formula & symmetry & system & method & remark & result & experiment \\
\hline
Fe$_3$Pt & #123 & - & SCAN & doubtful & Fermi velocity averaged over the Fermi surface 3.051 10⁵ m/s & - \\
A15 V3Pd & Pm-3n & +1.2% shear strain between [110] and [001] & MACE-MPA-0 (machine-learned potential) & - & strain energy 0.357 meV per atom; shear stress 0.691 GPa & - \\
CaAuAg$_3$ & #107 & same cell size and shape as CaAuCd$_3$ & MACE-MPA-0 (machine-learned potential) & - & G$_{VRH}$ 10.43 GPa; Hill-averaged Young's modulus 27.73 GPa; stiffness matrix element C11 33.13 GPa; stiffness matrix element C12 22.16 GPa; stiffness matrix element C13 21.94 GPa; stiffness matrix element C33 50.18 GPa & - \\
SnH2Br2 & C2/c & - & evGW0@r2SCAN & - & calculated band gap 6.1 eV & - \\
Rb$_2$CaMgSb$_2$ & #115 & +1% strain applied along the [001] axis & evGW0@r2SCAN & - & calculated band gap 2.2 eV & - \\
Au$_2$GeSe$_3$ & #36 & (100) biaxial strain, ε$_∥$ = +1.5%, ε$_⊥$ = 0 & HSE06+D3(BJ) & - & calculated band gap 1.7 eV & - \\
Ta$_5$Al & #65 & +2.25% strain applied along the [010] axis & MACE-MPA-0 (machine-learned potential) & - & strain energy 4.319 meV per atom; uniaxial stress σ (positive in tension) 3.486 GPa & - \\
wurtzite copper(I) hydride & - & (0001) biaxial strain, ε$_∥$ = +2.4%, ε$_⊥$ = 0 & TPSS & - & effective mass of electrons 0.18 mₑ & - \\
Ag$_3$Mn$_3$VTe$_8$ & #166 & - & LDA & - & magnetic moment per atom 0.8 Bohr magnetons per atom & - \\
PbBi$_2$HfO$_6$ & #146 & same cell size and shape as CaBi$_2$HfO$_6$ & r2SCANh & - & calculated band gap 3.1 eV & - \\
Ca3Nb2TiO9 & P-3m1 & - & optB86b-vdW & doubtful: it includes the strain energy of another functional's geometry & enthalpy of formation -3.1 eV per atom & - \\
BaPrAlO4 & Cmcm & - & PBEsol & - & density 6.656 g cm⁻³; mean nearest-neighbor separation 2.096 Å; lattice parameter a 5.307 Å; b lattice parameter 12.98 Å; unit-cell edge length c 5.348 Å & - \\
ordered Zn$_{0.2}$Hg$_{0.8}$Se$_{0.4}$Te$_{0.6}$ & #12 & - & OFR2 & - & mean density of states in a window of roughly ±0.2 eV centred on E$_F$ 0.483 states/eV per atom & - \\
Ni$_4$Ag & #87 & - & SOGGA & - & enthalpy of formation 0.2 eV per atom & - \\
barium titanium trisulfide & #221 & - & PBEsol & - & B$_0$ 82 GPa & BaTiS3 (P63/mmc): bulk modulus 55.4 GPa (powder, synchrotron XRD in a diamond anvil cell) \\
elpasolite Cs$_2$KGaF$_6$ & - & +2% strain applied along the [001] axis & mBEEF & - & calculated band gap 7.3 eV & - \\
ordered CdS$_{0.25}$Se$_{0.5}$Te$_{0.25}$ & #25 & P = 2 GPa & rSCAN & - & calculated band gap 0.9 eV & - \\
Fe$_2$Pd$_8$Pt & #12 & - & PBEsol & - & cell volume per atom 14 Å³/atom & - \\
Cs$_2$AuRhF$_6$ & #225 & - & LDA+U & - & calculated minimum direct band gap 0.581 eV & - \\
SrCaNI & #160 & - & PBEsol & - & B$_0$ 51 GPa & - \\
NbRu$_6$Si$_5$ & #65 & - & HSE06 & - & mean density of states in a window of roughly ±0.4 eV centred on E$_F$ 0.391 states/eV per atom & - \\
CuPN2 & I-42d & - & PBEsol & - & effective mass of electrons 0.42 mₑ & - \\
Co$_4$PtPd$_4$ & #139 & - & MACE-MPA-0 (machine-learned potential) & - & lowest optical phonon frequency at Γ (imaginary shown as negative) 70.11 cm^-1 & - \\
Cr$_4$Ru & #87 & -2% equibiaxial strain in (100) & r2SCAN & - & cell volume per atom 12 Å³/atom & - \\